Relaxed structures from a DFT study of W on Si's site in HfSiO4 (I41/amd)

They can include metastable forms and reference structures, such as a clean host or a free molecule. Learned potentials proposed many of the starting structures, and made any amorphous part.

A periodic cell (Hf42O168Si41W, charge -4), relaxed in r2SCAN with forces of up to 0.12 eV/Å left:
252
Lattice="-13.1625 0 5.9708 -6.5812 -13.1625 0 3.2906 3.2906 14.927" pbc="T T T"
O -4.478 -8.187 0.286
Si -3.285 -4.937 0.745
O -6.733 -12.814 0.962
O -6.446 -10.286 0.976
O -9.902 -12.766 1.793
O -3.269 -6.155 1.814
O -3.294 -3.718 1.82
Hf -3.287 -1.64 2.24
Si -6.575 -4.955 2.258
W -6.226 -11.483 2.522
O -7.711 -8.472 2.588
O -5.315 -8.227 2.602
O -5.37 -1.637 2.634
O -1.248 -1.639 2.675
O -11.947 -11.52 3.313
O -7.803 -4.919 3.316
O -5.344 -4.934 3.307
Si -6.38 -9.271 3.369
O -7.906 -11.776 3.485
Hf -9.844 -4.94 3.746
Hf -3.306 -4.935 3.735
Si -6.576 -1.649 3.733
Hf -9.847 -11.538 3.777
O -9.823 -7.013 4.144
O -9.929 -2.86 4.119
O -9.839 -9.443 4.17
O -3.255 -6.968 4.156
O -3.29 -2.866 4.159
O -3.367 -0.444 4.159
O -13.126 -9.435 4.799
O -13.147 -7.002 4.798
O -6.539 -2.846 4.808
O 0.07 -0.456 4.814
O -6.599 -0.41 4.79
O -6.671 -9.368 4.979
O -6.571 -6.914 4.983
Hf -13.157 -11.508 5.199
Si -9.852 -8.217 5.237
Hf -13.156 -4.936 5.237
Si -9.862 -1.653 5.212
Si -3.311 -1.65 5.238
Hf -6.686 -11.458 5.283
Hf -6.576 -5.022 5.267
O -15.196 -11.355 5.512
O -17.59 -11.609 5.628
O -11.09 -4.926 5.649
O -11.134 -11.5 5.67
O -8.733 -11.506 5.737
O -8.672 -4.888 5.651
O -4.482 -4.913 5.653
O -2.053 -4.923 5.663
O -8.628 -1.779 6.238
O -15.208 -8.226 6.271
O -11.096 -8.203 6.291
O -4.469 -8.203 6.331
O -11.079 -1.574 6.288
O -4.511 -1.644 6.333
O -2.083 -1.617 6.308
O -8.696 -8.197 6.371
Hf -6.584 -8.103 6.624
Si -16.328 -11.544 6.675
Hf -13.153 -8.236 6.718
Si -9.877 -4.87 6.74
Si -3.277 -4.92 6.729
Hf -13.173 -1.6 6.681
Hf -6.615 -1.644 6.708
Si -9.951 -11.493 6.775
O -13.181 -10.293 7.136
O -13.164 -6.168 7.139
O -13.205 -3.754 7.097
O -6.558 0.442 7.125
O -6.592 -10.253 7.205
O -6.554 -3.67 7.171
O -0.015 0.42 7.184
O -6.59 -6.098 7.256
O -9.272 0.343 7.513
O -16.41 -10.318 7.742
O -9.94 -10.276 7.848
O -9.875 -6.1 7.814
O -3.28 -6.131 7.816
O -9.889 -3.661 7.821
O -3.277 -3.705 7.812
O -3.348 0.447 7.843
Si -13.21 -11.513 8.221
Si -6.605 -11.491 8.225
Hf -16.462 -8.246 8.192
Hf -9.856 -8.186 8.222
Hf -3.309 -8.22 8.208
Si -13.175 -4.935 8.206
Hf -3.309 -1.626 8.22
Hf -9.935 -1.46 8.205
Si -6.579 -4.857 8.262
O -14.367 -8.22 8.619
O -11.936 -8.209 8.629
O -11.989 -1.865 8.607
O -7.808 -1.666 8.616
O -1.225 -1.641 8.626
O -11.301 0.546 8.592
O -7.821 -8.181 8.668
O -5.338 -8.182 8.659
O -5.365 -1.624 8.657
O -14.388 -11.458 9.335
O -11.97 -11.513 9.293
O -14.386 -4.93 9.292
O -11.962 -4.931 9.294
O -7.795 -4.864 9.34
O -5.355 -4.873 9.332
O 1.194 1.643 9.31
O -1.24 1.65 9.315
Hf -16.67 -11.488 9.696
Hf -9.909 -11.494 9.728
Si -13.158 -8.213 9.7
Si -6.577 -8.2 9.697
Hf -9.881 -4.877 9.697
Hf -3.28 -4.923 9.707
Si -13.169 -1.673 9.698
Si -6.609 -1.631 9.703
Si -0.004 -1.637 9.694
O -16.46 -9.386 10.098
O -9.876 -9.42 10.142
O -9.878 -6.973 10.131
O -3.266 -6.997 10.129
O -3.282 -2.844 10.12
O -3.287 -0.413 10.135
O -9.877 -2.865 10.166
O -9.747 -0.432 10.156
O -13.141 -9.415 10.796
O -6.582 -9.426 10.78
O -13.161 -6.996 10.781
O -6.575 -6.989 10.792
O -13.204 -2.87 10.808
O -6.589 -2.836 10.804
O -6.603 -0.42 10.793
O -0.008 -0.426 10.778
Hf -13.225 -11.5 11.171
Si -16.448 -8.192 11.189
Si -9.867 -8.193 11.202
Si -3.277 -8.221 11.204
Hf -13.163 -4.926 11.196
Hf -6.581 -4.916 11.211
Si -9.843 -1.64 11.214
Si -3.286 -1.633 11.203
Hf -0.014 1.658 11.187
O -17.697 -11.523 11.616
O -11.094 -4.923 11.622
O -8.652 -4.925 11.632
O -4.496 -4.902 11.6
O -2.059 -4.896 11.584
O -4.528 1.65 11.61
O 2.067 1.602 11.579
O -2.089 1.653 11.624
O -15.224 -11.48 11.683
O -15.222 -8.211 12.27
O -11.081 -8.198 12.284
O -8.65 -8.206 12.281
O -4.509 -8.225 12.256
O -8.647 -1.657 12.323
O -11.068 -1.634 12.294
O -4.502 -1.635 12.278
O -2.066 -1.636 12.276
Si -16.477 -11.508 12.688
Hf -13.162 -8.22 12.685
Hf -6.56 -8.211 12.689
Si -9.874 -4.927 12.695
Si -3.274 -4.919 12.668
Hf -13.155 -1.619 12.676
Hf -6.576 -1.629 12.691
Hf 0.009 -1.638 12.679
Si -3.315 1.649 12.69
O -13.146 -10.283 13.111
O -6.583 -10.3 13.096
O -13.147 -6.144 13.108
O -6.575 -6.134 13.095
O -13.142 -3.703 13.114
O -6.574 -3.706 13.105
O -6.577 0.429 13.11
O -0.013 0.43 13.085
O -3.276 -6.145 13.704
O -3.273 -3.694 13.739
O -16.489 -10.298 13.785
O -9.889 -10.296 13.764
O -9.87 -6.146 13.771
O -9.869 -3.718 13.783
O -9.894 0.436 13.779
O -3.307 0.43 13.769
Hf -3.269 -8.27 14.221
Hf -9.86 -8.223 14.177
Si -13.141 -4.924 14.182
Si -6.57 -4.926 14.18
Hf -9.868 -1.641 14.19
Hf -3.286 -1.644 14.196
Si -0.012 1.64 14.171
Si -6.581 1.653 14.173
O -14.377 -8.222 14.586
O -11.938 -8.22 14.597
O -7.797 -8.219 14.597
O -5.386 -8.193 14.557
O -7.79 -1.656 14.615
O -11.941 -1.646 14.601
O -5.359 -1.643 14.592
O -1.21 -1.642 14.59
O -5.343 -4.914 15.235
O -7.801 1.649 15.243
O -1.236 1.634 15.238
O 1.196 1.601 15.245
O -14.36 -4.923 15.256
O -11.925 -4.933 15.264
O -7.778 -4.944 15.258
O -5.368 1.643 15.259
Hf -3.258 -4.938 15.634
Si -13.163 -8.226 15.665
Si -6.566 -8.238 15.674
Hf -9.832 -4.938 15.684
Si -6.565 -1.662 15.683
Hf -9.885 1.649 15.659
Hf -3.291 1.635 15.68
O -16.441 -9.441 16.093
O -9.857 -9.447 16.068
O -9.846 -7.013 16.071
O -9.86 -2.866 16.092
O -3.299 -2.853 16.075
O -9.862 -0.437 16.083
O -3.284 -0.438 16.094
O -13.168 -9.449 16.733
O -13.163 -7.003 16.733
O -13.156 -2.854 16.744
O -6.571 -0.436 16.747
O -6.555 -7.034 16.767
O -6.538 -2.88 16.756
Si -9.853 -8.232 17.149
Hf -6.452 -4.969 17.187
Hf -13.142 -4.932 17.153
Si -9.855 -1.649 17.169
Hf -6.58 1.639 17.157
O -8.656 1.609 17.533
O -11.054 -4.939 17.573
O -8.61 -4.939 17.574
O -4.503 1.635 17.57
O -15.213 -8.228 18.236
O -11.092 -8.229 18.183
O -8.636 -1.66 18.239
O -11.081 -1.643 18.234
Hf -13.152 -8.223 18.648
Si -9.827 -4.931 18.649
Si -9.868 1.605 18.615
O -13.171 -6.127 19.028
O -13.126 -3.706 19.046
O -6.533 2.85 19.047
O -9.863 2.84 19.63
O -9.86 0.402 19.705
Si -13.133 -4.926 20.124
O -11.952 -1.648 20.547

A periodic cell (Hf42O168Si41W, charge -3, atomic moments summing to 0.8 μB), relaxed in r2SCAN with forces of up to 0.10 eV/Å left:
252
Lattice="-13.1625 0 5.9708 -6.5812 -13.1625 0 3.2906 3.2906 14.927" pbc="T T T"
O -4.483 -8.188 0.293
Si -3.28 -4.933 0.745
O -6.48 -10.264 0.943
O -6.742 -12.794 0.971
O -9.903 -12.756 1.806
O -3.269 -6.154 1.814
O -3.287 -3.717 1.823
Hf -3.278 -1.64 2.238
Si -6.572 -4.953 2.253
W -6.345 -11.425 2.51
O -7.743 -8.405 2.59
O -5.322 -8.247 2.614
O -5.362 -1.639 2.637
O -1.225 -1.627 2.669
O -11.965 -11.514 3.318
O -7.799 -4.928 3.313
O -5.342 -4.938 3.305
Si -6.462 -9.192 3.383
O -7.934 -11.749 3.499
Hf -9.845 -4.94 3.738
Hf -3.301 -4.936 3.735
Si -6.57 -1.65 3.733
Hf -9.901 -11.529 3.787
O -9.838 -7.014 4.141
O -3.265 -6.989 4.145
O -9.909 -2.863 4.126
O -9.852 -9.444 4.171
O -3.276 -2.864 4.153
O -3.356 -0.439 4.16
O -13.142 -9.44 4.805
O -13.153 -7.004 4.801
O -6.537 -2.846 4.811
O -6.59 -0.411 4.792
O 0.058 -0.436 4.822
O -6.717 -9.37 4.987
O -6.562 -6.927 4.974
Hf -13.177 -11.516 5.212
Si -9.861 -8.216 5.237
Hf -13.153 -4.931 5.233
Si -9.856 -1.652 5.213
Si -3.295 -1.651 5.234
Hf -6.685 -11.458 5.319
Hf -6.572 -5.031 5.256
O -17.613 -11.609 5.641
O -15.213 -11.394 5.551
O -11.086 -4.934 5.648
O -8.666 -4.906 5.643
O -4.479 -4.92 5.646
O -11.139 -11.505 5.671
O -8.734 -11.504 5.737
O -2.051 -4.929 5.655
O -15.217 -8.232 6.282
O -11.103 -8.209 6.293
O -4.477 -8.217 6.324
O -8.627 -1.747 6.257
O -11.065 -1.587 6.299
O -4.497 -1.646 6.327
O -2.069 -1.62 6.306
O -8.702 -8.193 6.369
Hf -6.589 -8.105 6.633
Si -16.365 -11.554 6.697
Hf -13.156 -8.23 6.72
Si -9.869 -4.899 6.73
Si -3.274 -4.925 6.724
Hf -6.589 -1.654 6.702
Hf -13.161 -1.593 6.681
Si -9.95 -11.498 6.777
O -13.178 -10.296 7.142
O -13.165 -6.163 7.138
O -13.186 -3.737 7.107
O -6.572 0.435 7.135
O -6.576 -10.262 7.202
O -6.593 -6.102 7.245
O -6.552 -3.675 7.16
O 0.005 0.421 7.186
O -9.372 0.357 7.617
O -16.435 -10.325 7.772
O -9.939 -10.281 7.847
O -9.877 -6.115 7.816
O -3.281 -6.139 7.808
O -9.873 -3.684 7.808
O -3.273 -3.708 7.805
O -3.342 0.441 7.841
Si -13.18 -11.516 8.22
Si -6.59 -11.495 8.233
Hf -16.467 -8.233 8.193
Hf -9.859 -8.197 8.224
Hf -3.31 -8.224 8.205
Si -13.169 -4.929 8.204
Hf -9.87 -1.563 8.201
Hf -3.29 -1.633 8.219
Si -6.579 -4.86 8.254
O -14.374 -8.228 8.623
O -11.942 -8.211 8.629
O -11.953 -1.769 8.608
O -7.782 -1.682 8.613
O -5.344 -1.624 8.647
O -1.211 -1.641 8.623
O -17.965 -12.403 8.732
O -7.819 -8.19 8.663
O -5.341 -8.186 8.653
O -14.366 -11.471 9.335
O -11.956 -11.515 9.302
O -14.38 -4.93 9.291
O -11.954 -4.926 9.289
O -7.795 -4.869 9.333
O -5.356 -4.88 9.321
O 1.207 1.646 9.314
O -1.229 1.65 9.313
Hf -16.481 -11.5 9.697
Hf -9.886 -11.499 9.727
Si -13.161 -8.217 9.702
Si -6.577 -8.205 9.696
Hf -9.875 -4.901 9.702
Hf -3.281 -4.925 9.7
Si -13.15 -1.646 9.698
Si -6.58 -1.637 9.699
Si 0.008 -1.638 9.694
O -16.453 -9.414 10.107
O -9.875 -9.427 10.143
O -9.88 -6.983 10.133
O -3.269 -6.998 10.124
O -9.869 -2.866 10.142
O -3.272 -2.844 10.115
O -9.729 -0.445 10.126
O -3.275 -0.414 10.134
O -13.146 -9.425 10.793
O -6.582 -9.428 10.781
O -13.161 -6.998 10.781
O -6.578 -6.991 10.788
O -13.176 -2.859 10.792
O -6.574 -2.837 10.8
O -6.589 -0.419 10.782
O 0.003 -0.425 10.777
Hf -13.181 -11.505 11.194
Si -16.451 -8.205 11.19
Si -9.869 -8.202 11.205
Si -3.281 -8.223 11.196
Hf -13.159 -4.922 11.19
Hf -6.577 -4.919 11.207
Si -9.834 -1.644 11.202
Si -3.276 -1.635 11.201
Hf 0.002 1.659 11.193
O -17.675 -11.522 11.565
O -11.089 -4.925 11.616
O -8.654 -4.927 11.624
O -4.498 -4.896 11.59
O -2.059 -4.892 11.576
O -4.51 1.649 11.614
O 2.079 1.608 11.584
O -2.075 1.654 11.624
O -15.221 -11.505 11.655
O -15.224 -8.216 12.266
O -11.084 -8.206 12.285
O -8.653 -8.21 12.284
O -4.51 -8.23 12.254
O -8.638 -1.656 12.307
O -11.061 -1.632 12.276
O -4.495 -1.633 12.276
O -2.059 -1.636 12.277
Si -16.482 -11.513 12.672
Hf -13.164 -8.216 12.687
Hf -6.566 -8.213 12.688
Si -9.872 -4.929 12.693
Si -3.275 -4.912 12.655
Hf -13.145 -1.621 12.673
Hf -6.568 -1.637 12.689
Hf 0.015 -1.639 12.678
Si -3.295 1.651 12.695
O -13.143 -10.29 13.106
O -6.576 -10.299 13.098
O -13.146 -6.143 13.104
O -6.581 -6.137 13.091
O -13.141 -3.705 13.104
O -6.581 -3.707 13.102
O -6.566 0.431 13.104
O -0.002 0.43 13.087
O -3.278 -6.139 13.687
O -3.272 -3.694 13.736
O -16.483 -10.303 13.765
O -9.88 -10.294 13.768
O -9.872 -6.146 13.77
O -9.868 -3.717 13.777
O -9.895 0.434 13.763
O -3.294 0.431 13.77
Hf -3.285 -8.261 14.198
Hf -9.865 -8.22 14.181
Si -13.142 -4.923 14.177
Si -6.577 -4.928 14.175
Hf -9.861 -1.642 14.182
Hf -3.279 -1.64 14.194
Si -0.002 1.641 14.173
Si -6.574 1.651 14.175
O -14.379 -8.225 14.582
O -11.943 -8.222 14.595
O -7.806 -8.218 14.602
O -5.394 -8.194 14.558
O -7.785 -1.65 14.606
O -11.932 -1.649 14.594
O -5.355 -1.644 14.589
O -1.205 -1.641 14.59
O -5.352 -4.914 15.231
O -7.797 1.646 15.24
O -1.226 1.637 15.241
O 1.206 1.607 15.249
O -14.361 -4.923 15.251
O -11.928 -4.931 15.261
O -7.783 -4.945 15.259
O -5.361 1.645 15.259
Hf -3.27 -4.922 15.612
Si -13.168 -8.226 15.665
Si -6.576 -8.234 15.676
Hf -9.843 -4.938 15.682
Si -6.563 -1.656 15.678
Hf -9.877 1.648 15.656
Hf -3.283 1.636 15.682
O -16.439 -9.442 16.085
O -9.869 -9.445 16.078
O -9.862 -7.011 16.079
O -9.856 -2.866 16.089
O -3.291 -2.851 16.072
O -9.856 -0.436 16.075
O -3.281 -0.435 16.094
O -13.168 -9.448 16.736
O -13.166 -7.005 16.735
O -13.149 -2.855 16.743
O -6.566 -0.434 16.745
O -6.56 -7.03 16.771
O -6.547 -2.876 16.751
Si -9.875 -8.229 17.154
Hf -6.489 -4.959 17.178
Hf -13.146 -4.933 17.152
Si -9.851 -1.646 17.164
Hf -6.573 1.639 17.158
O -8.646 1.611 17.534
O -11.063 -4.938 17.575
O -8.622 -4.942 17.579
O -4.497 1.634 17.572
O -15.22 -8.229 18.234
O -11.104 -8.224 18.204
O -8.634 -1.657 18.238
O -11.075 -1.641 18.233
Si -9.856 1.608 18.619
Hf -13.166 -8.225 18.655
Si -9.84 -4.934 18.654
O -13.172 -6.135 19.039
O -13.126 -3.709 19.05
O -6.535 2.852 19.051
O -9.847 2.84 19.642
O -9.85 0.407 19.71
Si -13.137 -4.928 20.128
O -11.944 -1.645 20.551

A periodic cell (Hf42O168Si41W, charge -1, atomic moments summing to 2.6 μB), relaxed in r2SCAN:
252
Lattice="-13.1625 0 5.9708 -6.5812 -13.1625 0 3.2906 3.2906 14.927" pbc="T T T"
O -4.503 -8.207 0.309
Si -3.288 -4.935 0.744
O -6.578 -12.784 0.8
O -6.577 -10.249 0.795
O -9.829 -12.733 1.842
O -3.293 -6.154 1.822
O -3.285 -3.717 1.822
W -6.595 -11.514 2.239
Si -6.578 -4.938 2.232
Hf -3.273 -1.633 2.242
O -7.795 -8.273 2.637
O -5.368 -8.269 2.636
O -1.212 -1.601 2.639
O -5.353 -1.64 2.657
O -11.956 -11.518 3.334
O -7.794 -4.937 3.313
O -5.362 -4.932 3.311
O -7.856 -11.52 3.684
Si -6.581 -8.256 3.724
Hf -9.867 -4.944 3.728
Hf -3.29 -4.934 3.72
Si -6.57 -1.645 3.735
Hf -9.874 -11.517 3.824
O -3.303 -7.005 4.144
O -9.857 -2.87 4.136
O -3.278 -2.863 4.147
O -9.891 -9.438 4.171
O -9.859 -7.011 4.15
O -3.309 -0.434 4.168
O -13.168 -9.449 4.818
O -13.161 -7.022 4.812
O -6.582 -7.006 4.779
O -6.577 -2.864 4.808
O -6.582 -0.431 4.818
O -6.584 -9.411 4.876
O 0 -0.459 4.877
Hf -13.185 -11.52 5.235
Si -9.877 -8.219 5.239
Hf -13.161 -4.955 5.23
Hf -6.583 -4.942 5.21
Si -3.294 -1.653 5.236
Si -9.862 -1.65 5.211
Hf -6.589 -11.516 5.349
O -17.643 -11.518 5.569
O -11.086 -4.942 5.635
O -8.656 -4.934 5.635
O -4.509 -4.93 5.627
O -2.073 -4.931 5.627
O -15.241 -11.518 5.668
O -11.128 -11.514 5.679
O -8.694 -11.512 5.805
O -15.237 -8.238 6.301
O -11.097 -8.216 6.316
O -8.668 -8.219 6.326
O -4.5 -8.222 6.317
O -11.081 -1.664 6.28
O -4.514 -1.653 6.312
O -8.654 -1.633 6.3
O -2.085 -1.647 6.323
Hf -13.158 -1.64 6.636
Si -16.491 -11.516 6.723
Hf -13.168 -8.233 6.724
Hf -6.586 -8.223 6.715
Si -9.872 -4.93 6.716
Si -3.291 -4.931 6.703
Hf -6.586 -1.645 6.72
Si -9.941 -11.51 6.793
O -13.171 -10.3 7.146
O -13.166 -6.162 7.132
O -6.59 -6.149 7.112
O -13.161 -3.73 7.122
O -6.593 -3.718 7.121
O -6.59 0.427 7.146
O -6.591 -10.283 7.192
O -0.008 0.415 7.193
O -16.506 -10.301 7.808
O -9.876 -6.143 7.8
O -3.287 -6.146 7.779
O -9.875 -3.711 7.793
O -3.295 -3.716 7.785
O -9.925 0.433 7.81
O -9.947 -10.288 7.862
O -3.366 0.43 7.858
Si -13.178 -11.518 8.225
Hf -16.469 -8.237 8.206
Hf -9.878 -8.216 8.227
Hf -3.287 -8.223 8.203
Si -13.163 -4.937 8.203
Si -6.591 -4.936 8.195
Hf -9.887 -1.629 8.207
Hf -3.297 -1.638 8.22
Si -0.007 1.647 8.247
O -14.389 -8.23 8.626
O -11.954 -8.219 8.633
O -7.805 -8.217 8.63
O -5.363 -8.218 8.626
O -1.22 -1.651 8.628
O -11.949 -1.601 8.607
O -7.808 -1.641 8.622
O -5.375 -1.65 8.625
O -14.388 -11.516 9.302
O -11.964 -11.514 9.313
O -14.38 -4.941 9.282
O -11.947 -4.94 9.285
O -7.804 -4.934 9.28
O -5.371 -4.939 9.262
O -1.229 1.646 9.317
O 1.223 1.647 9.299
O -18.486 -11.514 9.648
Hf -9.888 -11.508 9.736
Si -13.174 -8.224 9.706
Si -6.583 -8.224 9.702
Hf -9.876 -4.927 9.698
Hf -3.29 -4.918 9.664
Si -13.161 -1.614 9.696
Si -6.593 -1.642 9.702
Si 0.001 -1.646 9.699
Hf -16.469 -11.516 9.784
O -16.44 -9.436 10.134
O -9.868 -9.431 10.142
O -9.873 -7 10.124
O -3.289 -6.997 10.086
O -9.885 -2.861 10.117
O -3.294 -2.841 10.096
O -9.858 -0.433 10.136
O -3.29 -0.418 10.135
O -13.165 -9.437 10.79
O -6.587 -9.444 10.777
O -13.171 -7.005 10.781
O -6.588 -7.004 10.775
O -13.162 -2.865 10.75
O -6.595 -2.86 10.777
O -6.584 -0.43 10.786
O -0.003 -0.432 10.78
Hf -13.158 -11.515 11.194
Si -16.453 -8.216 11.201
Si -9.87 -8.212 11.21
Si -3.292 -8.218 11.156
Hf -13.161 -4.927 11.182
Hf -6.585 -4.933 11.179
Si -9.87 -1.652 11.206
Si -3.29 -1.641 11.197
Hf 0.001 1.644 11.199
O -4.512 -4.863 11.543
O -2.067 -4.863 11.543
O -15.207 -11.52 11.639
O -11.088 -4.935 11.606
O -8.659 -4.933 11.602
O -4.504 1.653 11.623
O -2.074 1.65 11.623
O -17.643 -11.522 11.767
O -4.523 -8.218 12.212
O -15.233 -8.215 12.277
O -11.087 -8.214 12.284
O -8.655 -8.214 12.292
O -11.079 -1.652 12.293
O -8.651 -1.654 12.282
O -4.507 -1.643 12.272
O -2.071 -1.646 12.272
Si -3.29 -4.873 12.611
Hf -13.159 -8.222 12.69
Hf -6.582 -8.224 12.689
Si -9.871 -4.939 12.685
Hf -13.162 -1.646 12.687
Hf -6.58 -1.648 12.687
Hf 0.003 -1.648 12.683
Si -3.286 1.653 12.701
Si -9.812 1.641 12.751
O -13.144 -10.298 13.105
O -6.58 -10.308 13.088
O -13.151 -6.151 13.091
O -6.584 -6.143 13.081
O -13.155 -3.72 13.084
O -6.587 -3.717 13.091
O -6.565 0.426 13.104
O -0.004 0.423 13.097
O -3.29 -6.119 13.6
O -3.29 -3.688 13.73
O -16.38 -10.298 13.811
O -9.866 -10.294 13.778
O -9.869 -6.154 13.768
O -9.865 -3.728 13.768
O -9.799 0.417 13.818
O -3.284 0.434 13.773
Hf -3.291 -8.226 14.055
Hf -9.862 -8.224 14.196
Si -13.152 -4.934 14.167
Si -6.587 -4.935 14.169
Hf -9.865 -1.66 14.193
Hf -3.286 -1.636 14.185
Si -6.558 1.645 14.18
Si -0.001 1.643 14.173
O -5.395 -8.227 14.531
O -14.371 -8.219 14.59
O -11.939 -8.225 14.594
O -7.8 -8.226 14.627
O -11.941 -1.654 14.598
O -7.788 -1.663 14.596
O -5.359 -1.649 14.591
O -1.212 -1.64 14.59
O -14.373 -4.932 15.234
O -5.369 -4.921 15.238
O 1.217 1.626 15.241
O -7.796 -4.952 15.257
O -11.939 -4.933 15.252
O -7.767 1.643 15.262
O -5.343 1.641 15.26
O -1.211 1.657 15.26
Hf -3.291 -4.942 15.584
Si -13.157 -8.226 15.671
Si -6.55 -8.228 15.683
Hf -9.864 -4.946 15.675
Si -6.572 -1.659 15.673
Hf -9.852 1.627 15.674
Hf -3.276 1.649 15.685
O -16.453 -9.449 16.076
O -9.874 -9.443 16.099
O -9.876 -7.013 16.096
O -9.864 -2.884 16.088
O -3.288 -2.854 16.075
O -9.868 -0.46 16.087
O -3.284 -0.422 16.089
O -13.153 -9.447 16.743
O -13.156 -7.005 16.742
O -13.154 -2.861 16.749
O -6.568 -0.441 16.75
O -6.538 -7.015 16.771
O -6.571 -2.875 16.753
Si -9.872 -8.228 17.18
Hf -6.566 -4.954 17.17
Hf -13.156 -4.934 17.15
Si -9.867 -1.67 17.169
Hf -6.564 1.638 17.154
O -11.087 1.569 17.536
O -8.64 1.569 17.53
O -11.08 -4.941 17.576
O -8.647 -4.949 17.583
O -4.493 1.643 17.579
O -15.222 -8.219 18.18
O -11.085 -1.665 18.245
O -8.649 -1.669 18.244
O -11.095 -8.227 18.255
Si -9.864 1.578 18.597
Hf -13.163 -8.227 18.656
Si -9.866 -4.947 18.659
O -13.159 -6.144 19.052
O -13.153 -3.716 19.061
O -6.575 2.85 19.051
O -9.865 2.828 19.579
O -9.864 0.39 19.71
Si -13.155 -4.934 20.138
O -11.945 -1.651 20.561
